At the HSE06 level, palmierite-type Ba₃Nb₂O₈ shows a unit-cell edge length a of 6.092 angstrom, a cell parameter along the c axis of 21.19 angstrom, a calculated density of 5.309 g/cm³, an average nearest-neighbor distance of 2.019 angstrom and a mean bond length at the Ba site for 4-fold coordination of 2.717 angstrom. In experiments on it, a = 6.048, c = 21.289 Å (diffraction).
At the r2SCAN level, Ta5W4Pd (P4/mmm) shows a unit-cell edge length a of 3.244 angstrom, a cell parameter along the c axis of 15.96 angstrom, a calculated density of 17.26 g/cm³, an average nearest-neighbor distance of 2.778 angstrom and a shortest interatomic distance d_min of 2.740 angstrom.
At the HSE06 level, Cu₄Hf₃Sn₄ (I4̄2m, no. 121) shows a calculated gap between the highest occupied and lowest unoccupied levels of 0.000 eV.
According to HISS, the (11-20) surface of MgHg3SeTe3 (R3m) (9.1 Å film) has a calculated Eg of 1.89 eV.
According to PBEsol, a tellurium dopant on a copper site in T′-phase La₂CuO₄ (1/5 substitution) has a substitutional energy of -0.03 eV.
According to r2SCAN, the (110) surface of FeNi5 (P4/mmm) (6.9 Å film) has a DOS near EF (about ±0.2 eV) of 1.060 states/eV per atom, a spin polarization near the Fermi level of -70.36 % and a max. atomic spin moment ms of 3.326 Bohr magnetons.
According to rMS-RPBEl, a hafnium dopant on a zirconium site (site 2 of 2) in Zr₃V₂C₅ (R3̄m, no. 166) (1/12 substitution) (remark: doubtful: it includes the strain energy of another functional's geometry) has a substitutional energy of -0.30 eV.
According to vdW-DF, CsAlH₂(100) (Cmcm, no. 63) (5.9 Å thick) has an IP of 1.51 eV.
At the WC level, Pb₅SSe₂Te₂(010) (C2/m, no. 12) (4.4 Å thick) shows an E_vac − E_CBM of 3.23 eV.
At the AM05 level, a boron dopant on a phosphorus site in Nb₄CoP (P4/mcc, no. 124) (1/4 substitution) (remark: doubtful: it includes the strain energy of another functional's geometry) shows a substitutional energy of 1.19 eV.
According to MS0, TaMo(100) (C2/m, no. 12) (4.0 Å thick) (remark: doubtful: it includes the strain energy of another functional's geometry) has a γ_surf of 3.10 J m⁻².
At the r2SCAN level, a phosphorus dopant on a sulfur site in Be₂Zn₃SSe₄ (I4̄m2, no. 119) (1/5 substitution) shows a total spin magnetic moment of the cell of 1 Bohr magnetons and a max. atomic spin moment ms of 0.316 Bohr magnetons.